Simulation summary

When the GaAl4PSb4 (100) surface in Imm2, No. 44 (6.4 Å film) is calculated with DFT (r2SCAN), the ionization energy is 5.3 eV.
We ran DFT (r2SCAN) on Sb on the S site (Sb_S) (site 2 of 3) in PtTa2S6 in C2/m, No. 12 (1 in 18) and found that its density of states within about 0.4 eV of the Fermi level is 0.196 states/eV per atom.
We ran DFT (PBEsol) on Ga on the Ge site (Ga_Ge) in natisite-type Na2TiGeO5 (1 in 4) and found that its substitution energy is 1.9 eV.
When CdNiC2O6 in R-3, No. 148 is calculated with r²SCAN+rVV10, the largest spin moment on one atom is 1.711 μB.
We ran DFT (PBEsol) on the Pt4Ni3Sn (100) surface in I4/mmm, No. 139 (3.9 Å film) and found that its mean distance to the nearest neighbour is 2.550 Å, its distance between the film's outermost nuclei is 2.927 Å and its shortest distance between two atoms is 2.504 Å.
We ran DFT (PBEsol) on La3Ti2N6 in I4/mmm and found that its formation energy is -1.5 eV per atom.
We ran DFT (PBEsol) on the Hf4C3N (110) surface in P4/mmm, No. 123 (6.9 Å film) and found that its density of states within about 0.2 eV of the Fermi level is 0.174 states/eV per atom.
We ran LDA+U on the ScTiTaO6 (100) surface in P42nm, No. 102 (7.1 Å film) (remark: doubtful: it includes the strain energy of another functional's geometry) and found that its surface energy is 1.5 J/m².
We ran MACE-MPA-0 (machine-learned potential) on In2Ti2O7 in C2/m, No. 12 and found that its bulk modulus is 121 GPa.
We ran r²SCAN+D3(BJ) on a neutral Cl vacancy defect (Vac_Cl) (site 3 of 3) in TiCl3 (titanous chloride) in C2/c, No. 15 (32-atom cell, Ti-rich) and found that its formation energy is 0.7 eV.
We ran DFT-LDA on a (010) slab of KNO2 (potassium nitrite) in P21/c, No. 14 (9.5 Å film) (remark: doubtful: it includes the strain energy of another functional's geometry) and found that its surface energy is 0.3 J/m².
We ran HISS on the EuAgSeF (101) surface in P4/nmm, No. 129 (11.1 Å film) (remark: doubtful) and found that its calculated band gap is 1.6 eV. In the lab, bulk EuAgSeF (P4/nmm) shows a band gap of 2.11 eV (powder, diffuse reflectance spectroscopy).